Computed values

B3N2P (space group I-4m2), +1% biaxial strain in the (100) plane by HSE06@PBE => computed smallest direct gap 2.470 eV
alpha-Zr₂N₂S, +3% biaxial strain in the (0001) plane by HSE06@PBE => computed smallest direct gap 2.580 eV
rocksalt BaSe, -3% uniaxial strain along [111] by PBEsol => computed smallest direct gap 1.924 eV [measured: unstrained BaSe (NaCl structure, Fm-3m): smallest direct gap = 3.66 eV (2 K, at X)]
InGaN₂ (space group R3̄m), on the lattice of ScInN2 by PBEsol (remark: doubtful: the gap is so narrow that the bands may be crossed or inverted) => computed smallest direct gap 0.341 eV [measured: In0.5Ga0.5N (alloy, wurtzite, P63mc): band gap = 1.75 eV (film, 295 K, optical absorption)]
vacancy-ordered double perovskite SnRb₂Cl₆ by r2SCAN => computed smallest direct gap 3.058 eV [measured: optical gap = 4.42 eV (powder, diffuse reflectance)]
ZnGeN₂ (space group R3̄m) by PBE0@PBE => computed smallest direct gap 2.940 eV [measured: ZnGeN2 (Pna21): band gap = 3.42 eV (powder)]
ZnS (space group P63/mmc) by r2SCAN => computed smallest direct gap 2.376 eV [measured: ZnS (β, F-43m): band gap = 3.54 eV (300 K)]
AlInPAs (space group P3m1) by GW (G0W0 from PBEsol) => computed smallest direct gap 1.900 eV
clausthalite (PbSe) by PBEsol => computed smallest direct gap 0.165 eV [measured: smallest direct gap = 0.29 eV (rocksalt, 300 K, direct)]
Y₂O₃ (space group P3̄m1), on the lattice of La2O3 by HSE06 => computed smallest direct gap 5.015 eV [measured: unstrained Y2O3 (Ia-3): band gap = 5.6 eV (approximate)]
rutile SnO₂, at 12 GPa by rev-vdW-DF2 => computed smallest direct gap 1.041 eV [measured: SnO2 (P42/mnm) at ambient pressure: optical gap = 3.63 eV (powder, diffuse reflectance)]
rhombohedral TiBaO₃, +1.5% biaxial strain in the (0001) plane by HSE06 => computed smallest direct gap 4.239 eV [measured: unstrained TiBaO3 (P4mm): smallest direct gap = 3.05 eV (298 K, optical absorption)]
greenockite (CdS) by r2SCAN+D3(BJ) => computed smallest direct gap 1.650 eV [measured: band gap = 2.5 eV (wurtzite, bulk)]
trigonal YOF by GW (G0W0 from PBE) => computed smallest direct gap 7.159 eV [measured: band gap = 7.2 eV (powder)]
LiZnP (space group F-43m), -1.5% uniaxial strain along [001], other dimensions held by PBEsol => computed smallest direct gap 1.635 eV
AlYO3 (space group P3m1) by PBE => computed smallest direct gap 2.886 eV